Computed values

PBEsol gives K3SbCl6 (Fm-3m) a m_e* of 0.63 mₑ.
PBEsol gives Na3As (Fm-3m) (-1.5% uniaxial deformation along [110]) a cell volume per atom of 22.0 Å3/atom. When unstrained Na3As (P63/mmc) is measured, the volume is 25.17 Å³/atom (diffraction).
r2SCAN gives CaRhCrO4 (P2_12_12_1) a total magnetic moment per atom of 0.00 Bohr magnetons per atom.
SevenNet-l3i5 (machine-learned potential) predicts that Pt3NiGeSi3 (Pm) (external pressure of 8 GPa) has a cell volume per atom of 14.3 Å3/atom.
r2SCAN gives Ca2AsH (P-6m2) (external pressure of 6 GPa) a cell length a of 4.632 Å, a c lattice constant of 5.411 Å, a D_calc of 2.578 g/cm^3 and an average nearest-neighbor distance of 2.674 Å.
PBEsol predicts that Co5Pd (Amm2) (under biaxial strain of +3% in the (001) plane) has a first-shell Co bond distance (max.) of 2.675 Å and a perpendicular strain ε_⊥ along the (001) normal of -2.248 %.
HSE06@PBE predicts that CdAs2O6 (P-31m) has a calculated band gap E_g of 3.95 eV.
optB88-vdW gives Ag3Sn (Pm-3m) (remark: doubtful) a Fermi-surface average of v_F of 10.98 10⁵ m/s.